formula  space group  case  method  remark  result  observed
CdSc2S4  R-3m  -  PET-MAD-S 1.6+D3(BJ) (machine-learned potential)  without LO-TO splitting  highest-frequency Γ mode without LO–TO splitting 375 cm⁻¹  -
manganese(III) sulfide  R-3c  -  HSE12  -  max. atomic spin moment m_s 3.646 Bohr magnetons  -
Au-Co compound Au7Co  Fm-3m  on the lattice of Ir7Co  r2SCAN meta-GGA  -  bulk modulus 416 GPa  -
Ta2Nb4As3P3  Cm  -  HSE06 hybrid DFT  doubtful: it includes the strain energy of another functional's geometry  ΔH_f -0.99 eV per atom  -
Si2C3  Imma  +2.4% biaxial strain in the (010) plane  HSE06+D3(BJ)  -  energy relative to the unstrained structure 25.20 meV atom⁻¹; mean in-plane stress (negative in compression) 15.49 GPa  -
BaCaAl2O5  Cm  -  r2SCAN meta-GGA  -  median ħω of optical transitions 10.54 eV  -
BaSe2O  P-421m  -  MACE-MPA-0 (machine-learned potential)  -  lowest optical phonon frequency at Γ (imaginary shown as negative) -59.00 cm⁻¹  -
zinc indium sulfide Zn5In2S8  I-4m2  -1.6% uniaxial strain along [110]  HSE06 hybrid DFT  -  calculated band-gap energy 2.69 eV  unstrained Zn5In2S8 (hexagonal): band gap 2.84 eV
ordered Sr0.5Ca0.5SnO3  P4/mmm  -  SCAN  -  ΔH_f -2.45 eV per atom  -
Ba-Ag compound BaAg2  Cmmm  -  r2SCAN+rVV10  -  cell volume per atom 28.9 Å3/atom  BaAg2 (Imma): volume 27.99 Å³/atom (293 K, diffraction)
C6Al2Cl10N2S4  P-1  -  PET-OMAD-S+D3(BJ) (machine-learned potential)  -  cell volume per atom 20.6 Å3/atom  volume 22.63 Å³/atom (293 K, diffraction)
Nb2V3Mo2  R-3m  -  DFT (PBEsol)  -  calculated band-gap energy 0.00 eV  -
Mn-Ga compound Mn2Ga5  P4/mbm  +3.6% biaxial strain in the (110) plane, other dimensions held  DFT (PBEsol)  -  mean nearest-neighbor separation 2.627 Å; distance from gallium to the closest atom in its first coordination shell 2.581 Å; longest Ga–X distance (X = first-shell neighbor) 2.896 Å  -
cadmium zinc oxide CdZn2O3  P3m1  +2.25% biaxial strain in the (10-10) plane  BEEF-vdW  -  energy relative to the unstrained structure 6.644 meV atom⁻¹; mean in-plane stress (negative in compression) 3.502 GPa  -
ordered In0.6Ga0.4As  C2  +2.4% biaxial strain in the (100) plane  r2SCANh  -  calculated band-gap energy 0.48 eV  -
CH6BF4N3  R3m  at 1 GPa  r2SCAN+D3(BJ)  -  cell volume per atom 8.3 Å3/atom  CH6BF4N3 (R3m) at ambient pressure: volume 9.73 Å³/atom (diffraction)
iron nickel palladium antimonide FeNi4PdSb  P4/mmm  -  MACE-MPA-0 (machine-learned potential)  -  bulk modulus 146 GPa  -
Mn-Pt-Ni compound Mn3Pt4Ni  Cmmm  +1.2% uniaxial strain along [100]  DFT (PBEsol)  -  longest Mn–X distance (X = first-shell neighbor) 2.716 Å; mean lateral strain ε_lat -0.390 %  -
Zr3PtNiAgAl3  P-62c  -  MACE-MPA-0 (machine-learned potential)  -  cell volume per atom 17.6 Å3/atom  -
Mg-Ga compound MgGa  C2/m  +1.6% uniaxial strain along [001]  HSE06 hybrid DFT  doubtful: the cells may differ in a second way, such as a distortion that only some of them made, so their differences needn't come from the stated change  density of electronic states g(E) within roughly 0.2 eV on either side of the Fermi level 0.279 states/eV per atom; Fermi-surface average of v_F 12.24 10⁵ m/s  -
C32H34N2O2S2  P-1  at 3 GPa  HSE06+D3(BJ)  doubtful: the cell isn't fully relaxed  calculated band-gap energy 1.33 eV  -
ordered CdS0.5Se0.25Te0.25  P3m1  -3% uniaxial strain along [0001]  MACE-MPA-0 (machine-learned potential)  -  energy relative to the unstrained structure 4.367 meV atom⁻¹; σ_uniaxial (tensile > 0) -1.510 GPa  -
Ti-Nb-W-Ru compound Ti2Nb2WRu3  I4mm  -  optB86b-vdW  doubtful: it includes the strain energy of another functional's geometry  ΔH_f -0.40 eV per atom  -
NbW2MoS8  P3m1  -  MS0  -  density of electronic states g(E) within roughly 0.4 eV on either side of the Fermi level 0.195 states/eV per atom  -
ordered In0.6Ga0.4As0.6Sb0.4  Imm2  +1.5% uniaxial strain along [010]  TM  -  calculated band-gap energy 0.00 eV  -
Ga2Si4O11  P-1  -  HSE06+D3  doubtful  harmonic mean of the directional hole effective masses 4.665 m_0  -
platinum silver fluoride PtAgF6  R-3  +3% uniaxial strain along [1-100]  r2SCAN meta-GGA  -  density of electronic states g(E) within roughly 0.2 eV on either side of the Fermi level 1.000 states/eV per atom; energy relative to the unstrained structure 0.408 meV atom⁻¹; σ_uniaxial (tensile > 0) 0.549 GPa  -
scandium(III) telluride  Fddd  -  DFT (PBEsol)  -  unit-cell edge length a 8.143 Å; lattice parameter b 11.53 Å; unit-cell edge length c 24.36 Å; volumetric mass density 5.493 g/cm^3; mean nearest-neighbor separation 2.886 Å  a = 8.222, b = 11.629, c = 24.608 Å (298 K, diffraction, on the paper's own axes); Sc2Te3 (phase not stated): density 5.29 g/cm³
Ti-Ru-Co-Cu compound Ti3RuCoCu  I4/mmm  -1.5% biaxial strain in the (001) plane  DFT (PBEsol)  -  cell volume per atom 13.5 Å3/atom  -
Sc2FeGe4Sn2  I4/mmm  -  MACE-MPA-0 (machine-learned potential)  without LO-TO splitting  highest-frequency Γ mode without LO–TO splitting 214 cm⁻¹  -
TiRuFeGe  F-43m  -  rev-vdW-DF2  doubtful: the gap is so narrow that the bands may be crossed or inverted  calculated minimum direct band gap 0.138 eV  -
Be2Si2SbAs3  C2  -  SevenNet-l3i5 (machine-learned potential)  -  cell volume per atom 20.6 Å3/atom  -